Simulation summary

Compound & Space group & Case & Method & Remark & net magnetic moment μ [μ_B/atom] & observed \\
\hline
NiIrMn$_{2}$ & C2/m & - & r2SCAN+rVV10 & - & 0.0 & - \\
GaFe$_{3}$Ti$_{2}$ & P6$_{3}$/mmc & - & revTPSS & doubtful & 0.6 & - \\
CrCsP$_{2}$Se$_{7}$ & C2 & +1% uniaxial strain along [100] & r²SCAN & - & 0.3 & - \\
Mn$_{4}$Cu$_{3}$BaO$_{12}$ & Im$\bar{3}$ & - & r²SCAN & - & 0.8 & - \\
VHfO$_{4}$ & P2$_{1}$/c & - & PBE+U & - & 0.2 & - \\
Fe$_{2}$PBr & R$\bar{3}$m & - & LDA & - & 0.5 & - \\
Zr3VO8 & Pm-3m & at 4 GPa & HSE06 & - & 0.1 & - \\
VSnS3Se & P3m1 & - & HSE06 & - & 0.2 & - \\
FeNi & P4/nmm & - & WC & - & 1.5 & Fe0.5Ni0.5 (alloy, Fm-3m): saturation moment per atom = 1.65 μB (magnetisation) \\
Mn$_{3}$O$_{4}$ (manganomanganic oxide) & I4$_{1}$/amd & +2% biaxial strain in the (100) plane & HSE06 & not the ground state & 1.9 & unstrained Mn3O4 (body-centred tetragonal, I41/amd): saturation moment per atom = 0.264 μB (0 K) \\
Zr$_{2}$CoKF$_{11}$ & C2/m & - & PBE+U & - & 0.2 & - \\
PtFe$_{2}$Mn & P$\bar{6}$m2 & - & PBE & doubtful & 0.7 & - \\